| formula | symmetry | system | expt. | theory | remark | result |
|---|---|---|---|---|---|---|
| β-silicon nitride | - | V_N–C_Si complex, charge -2, spin 1/2, on the N site with 3 Si at a mean 1.74 Å, about C1 symmetry, nucleus: Si with 4 N at 1.72 to 1.73 Å, 2.59 Å from the atom with the most spin | - | HSE06 | - | ∫(ρ↑ − ρ↓) dV over the atom's Voronoi cell 0.020 electrons; l = 0 projected spin population in the atom's PAW sphere 0.006 electrons; net p-electron spin within the atom's projector augmented-wave sphere 0.009 electrons; d-orbital spin population in the atom's PAW sphere 0.002 electrons |
| gas-phase dissociative electron attachment e⁻ + ScCl2(OMe) → ScCl2 + OCH3⁻ | - | - | - | PBE0-D3(BJ)//ωB97X-D3(BJ) | not checked against measurements | thermochemical threshold at 0 K 3.60 eV |
| the gas-phase reaction BiBr3 → BiBr2 + Br | - | - | - | a collision-limit estimate on CCSD(T)//PBE0-D3(BJ) | not checked against measurements | common logarithm of an upper bound on the high-pressure-limit rate constant in s⁻¹ at 200 °C -9.6; common logarithm of an upper bound on the high-pressure-limit rate constant in s⁻¹ at 300 °C -4.9; common logarithm of an upper bound on the high-pressure-limit rate constant in s⁻¹ at 400 °C -1.7 |
| A15 Mo3Sn | Pm-3n | - | a = 5.094 Å | PBEsol | - | unit-cell parameter a 5.0631 Å |
| initially bare GaN(10-10), after adsorbing 6.1 HCl per nm² | - | removal of one surface atom as GaCl3(g), 0.99 nm² cell | - | r²SCAN+rVV10 | not checked against measurements; an upper bound | lowest-energy removal cost among the sites examined, any ligands taken off the surface 6.15 eV |
| AsH3 adsorption complex on OH-covered amorphous Al2O3, with 7.2 OH groups/nm² | - | coverage 0.90 per nm², intact | - | ωB97M-V//r²SCAN+rVV10 | not checked against measurements; one small patch, and a learned potential made the glass; the surface is metastable, as it has a lower form | adsorption energy (negative if bound) -0.41 eV |
| amorphous InGaZnO4 quenched at 270 K/ps | - | O atom (bonded to 2 In and 2 Ga; 3.30 Å from the defect) at an O vacancy holding one H (charge -1; as H on metal; the missing O was bonded to 2 In and 1 Zn; nearest metals In at 1.9 Å, In at 2.0 Å, In at 2.6 Å, Ga at 3.2 Å and Ga at 3.3 Å) | - | r2SCAN | not checked against measurements; a learned potential made the glass; metals trap two of the electrons, and in HSE06 such forms are almost never as stable as charge +1; includes a lasting rearrangement of the glass; without the cell's charged background, about 0.2 eV higher per unit of positive charge; with the core hole its sign may differ | initial-state ΔBE(O 1s) vs. the O mean in the defect-free film 0.30 eV; initial-state O 1s core-level binding energy shift relative to the same atom in the defect-free structure -0.15 eV |
| the aqueous cleavage of the Si-N bond of Si(NH2)2F-NH2 (a cluster model of silicon nitride) by HF with H3O⁺ | - | 3 further explicit waters, etchant at 1 mol/L, its parts already together, associative path | - | ωB97M-V/SMD//B3LYP-D4 | this method missed its lab check; the change with temperature is unreliable; a lower path may exist; ωB97M-V's Si-N barriers are far below those from measured etch rates | Gibbs energy of activation at 80 °C taken as the largest increase from the reactants or any preceding minimum 50.9 kJ/mol; common logarithm of the transition-state theory (TST) rate per bond per second with 1 molar pre-associated etchant at 80 °C 5.3 |
| single gas-phase pair of neutral Ca and Y atoms | - | lowest electronic state found, head-on collision, by centre-of-mass energy | - | scalar-relativistic ωB97M-V | not checked against measurements | distance of closest approach at 1 eV 2.563 Å; distance of closest approach at 3 eV 2.127 Å; distance of closest approach at 10 eV 1.727 Å; distance of closest approach at 30 eV 1.409 Å; distance of closest approach at 100 eV 1.081 Å; distance of closest approach at 300 eV 0.818 Å |
| CH3OH* → CH3O* + H* on Rh(111) already carrying 6.0 × 10¹⁴ CO/cm² | - | 1.01 nm² cell | - | rev-vdW-DF2 | - | r(O···H) of the scissile bond in the transition structure 1.58 Å; imaginary frequency of the transition state (magnitude, rigid slab) 565 cm^-1; Q_ads^TS (Bader, net) -0.17 e; zero-point vibrational energy correction to the forward reaction barrier -0.24 eV |
| B-doped rutile TiO2 with 1 B replacing Ti and 1 interstitial H per 8 formula units | - | lowest arrangement found, stress-free, space group P1 | - | r²SCAN+rVV10 | not checked against measurements | average B bond length 1.388 Å; length of the shortest bond to any boron atom 1.372 Å; B effective coordination number 3; maximum atomic displacement of B relative to its ideal position 1.17 Å; average Ti bond length 1.940 Å; length of the shortest bond to any titanium atom 1.794 Å |
| the reaction CH3C(C)NCCH* → CH3C(C)NC* + CH* on Co/Si-terminated CoSi(100) | - | - | - | rev-vdW-DF2 | this method missed its lab check | activation energy from the adsorbed reactant 1.30 eV |
| interstitial H in amorphous In-Ga oxide (In:Ga = 3:1) | - | 180-atom sample no. 5 | - | DD-PBE0 | a learned potential made the glass; not checked against measurements | E_c − E(+1/-1) between the ground-state sites of the two charge states (q = -1: hydride only) -0.95 eV; E_C − ε(+1/-1) with each charge state at its lowest-energy site -0.52 eV |
| non-crystalline In–Ga–Zn oxide with [In]:[Ga]:[Zn] = 2:1:2 | - | In atom (bonded to 5 O; 3.32 Å from the defect) at interstitial H (charge -1; as H on metal; nearest metals In at 1.9 Å, In at 2.0 Å, Zn at 3.1 Å, Zn at 3.2 Å and In at 3.3 Å) | - | HSE06 on r²SCAN geometries | such values missed their lab check, which had only other elements; a learned potential made the glass; the structure isn't a minimum in HSE06; usually not the lowest form at this charge | ¹¹⁵In nuclear quadrupole coupling constant (C_Q) 290 MHz |
| gaseous GeH3(NEtMe) | - | name: (ethylmethylamino)germane | - | binary-encounter-Bethe (BEB) theory on Hartree-Fock orbitals with an ωB97M-V threshold | not checked against measurements | total electron ionization cross section at 70 eV 14.8 Å²; total electron ionization cross section at 100 eV 14.3 Å²; total electron ionization cross section at 200 eV 11.2 Å²; total electron ionization cross section at 500 eV 6.45 Å²; total electron ionization cross section at 1000 eV 3.89 Å² |
| transfer of one Br atom from adsorbed Al(N(CH3)2)Br2 to the Al-terminated γ-TiAl(110) surface to leave adsorbed Al(N(CH3)2)Br | - | - | - | optB88-vdW//rev-vdW-DF2 | the same calculation in rev-vdW-DF2 missed its lab check | activation energy from the adsorbed reactant 0.15 eV; E_TS − E(gas-phase reactant) -2.38 eV |
| O solute at the Σ5 (310)[001] STGB in bcc Mo | - | interstitial, 1.27 solute atoms per nm² | - | PBEsol + Landauer transport | the same calculation in r2SCAN missed its lab check on pure metals' clean boundaries; may not be converged | excess specific resistance relative to the clean boundary 0.113 fΩ m²; AR 0.750 fΩ m²; mean reflection coefficient for electrons 48.7 %; G/A (Landauer) 0.6494 ×10¹⁵ S/m² |
| non-crystalline In–Ga–Zn oxide with [In]:[Ga]:[Zn] = 4:1:1 | - | O atom (bonded to 2 In, 1 Ga and 1 Zn at 1.99 to 2.23 Å), defect-free, quenched sample 4 | - | LAK on r²SCAN geometries | such values missed their lab check; a learned potential made the glass | ¹⁷O quadrupolar coupling constant C_Q 2.67 MHz |
| Br-precovered (8.8 atoms/nm²), Si-terminated C54-TiSi2(111) with adsorbed TiBr4 | - | 1.36 nm² cell | - | optB88-vdW//rev-vdW-DF2 | the same calculation in rev-vdW-DF2 missed its lab check on clean surfaces; the surface itself rearranges; it may split as it lands; an adsorbed state may be short-lived; the layer has a lower arrangement that the search missed; the search may have missed a lower arrangement of the layer; may include a further rebuilding of the surface; the layer is metastable; it binds differently on the clean surface | ΔΔE_ads vs. clean surface (positive = weaker binding) 0.34 eV |
| Y_Hf defect in a free-standing 1T-HfS2 monolayer | - | - | - | r²SCAN+rVV10 + spin-orbit coupling | a shallow level, mostly set by the cell's size; depends on the cell's size; such values missed their lab check | (0/−) thermodynamic transition level above the valence band edge 0.22 eV; (0/−) thermodynamic transition level below the conduction band edge 1.35 eV; vacuum-referenced (0/-1) charge transition level -6.42 eV |
| pristine (100) face of TiN | - | ordered monolayer of the carboxylic acid C3H6O2 (R-COOH → RCOO* + ½ H2, R = ethyl) | - | optB88-vdW on rev-vdW-DF2 geometries | not checked against measurements; a small difference, which magnifies errors | reaction energy ΔE_r per molecule inserted into the monolayer (from 3.20 to 3.74 molecules/nm², negative if downhill) -2.8 eV; reaction energy ΔE_r per molecule inserted into the monolayer (from 3.74 to 4.48 molecules/nm², negative if downhill) -2.8 eV |
| NiAl | Pm-3m | free-standing 0.86 nm diameter [110] nanowire, 20 atoms per repeat, as Al10Ni10 | - | RPBE on rescaled r²SCAN geometries | not checked against measurements | per-atom excess energy E_exc vs. bulk (0 K) 0.678 eV/atom; effective surface energy γ_eff at 0 K (excess energy per nominal area) 1.92 J/m^2 |
| amorphous In-Ga-O with In:Ga = 1:2 | - | Ga atom (bonded to 4 O; 3.59 Å from the defect) at an O vacancy holding two H (charge +2; as one H on metal and a hydroxyl; the missing O was bonded to 4 Ga; nearest metals Ga at 1.8 Å, Ga at 2.0 Å, Ga at 2.2 Å, Ga at 2.2 Å and Ga at 3.3 Å) | - | LAK on r²SCAN geometries | such values missed their lab check; a learned potential made the glass | C_Q (e²qQ/h) of ⁷¹Ga -14.4 MHz |
| gas-phase ion-pair formation e⁻ + HfCp2Br2 → HfCpBr2⁺ + Cp⁻ + e⁻ | - | - | - | r²SCAN-D4//ωB97X-D3(BJ) | not checked against measurements | thermochemical threshold at 0 K 8.78 eV |